DFT results

DFT-LDA run on VH4 (Cccm, no. 66) finished: V/N = 5.2 Å3/atom
PET-OMAD-S (machine-learned potential) run on CrHfN (P4/nmm, no. 129), -1% uniaxial strain along [001] finished: energy relative to the unstrained structure = 1.342 meV/atom, uniaxial normal stress (compression negative) = -3.763 GPa
GLLB-SC run on Ca2HfS4 (Pbam) finished: calculated smallest direct gap = 2.842 eV
TASK run on C2HgN2Te2 (C2/m, no. 12) finished: harmonic average of the effective mass of holes over crystal directions = 0.935 m_e
CHGNet 0.3.0 (machine-learned potential) run on Mo2GaC (P-6m2), +0.75% shear strain between [1-100] and [11-20] finished: energy relative to the unstrained structure = 0.013 meV/atom, shear stress component = 0.147 GPa
r2SCAN+D3(BJ) run on C7H8P4Te (P2_1, no. 4) finished: E_form = 0.13 eV per atom
DFT (PBEsol) run on Sc2IrNi2Pt (C2/c), +1.12% shear strain between [001] and [010] finished: calculated bandgap = 0.00 eV
DFT (PBEsol) run on AlGa2Sb2As (C222_1, no. 20) finished: wavenumber of the lowest-lying optical phonon at the Brillouin zone centre (negative if imaginary) = 54.33 cm-1
DD-RSH-CAM run on C20H12N4S4 (C2/c, no. 15) finished: calculated smallest direct gap = 2.497 eV
MACE-MPA-0 (machine-learned potential) run on Ba2SrRuS6 (R-3) (remark: without LO-TO splitting) finished: top zone-centre optical mode = 352 cm-1
MS2 run on CdAgY2 (P4/mmm, no. 123), +3.6% biaxial strain in the (001) plane finished: D(E) averaged from about 0.2 eV below to about 0.2 eV above EF = 0.796 states/eV per atom, average vF = 3.796 10⁵ m/s
r2SCAN meta-GGA run on AuCs3Ge4 (Pmmn, no. 59), -1% uniaxial strain along [010] finished: V/N = 36.5 Å3/atom [experiment: unstrained AuCs3Ge4 (Pmmn): volume 35.69 Å³/atom (diffraction)]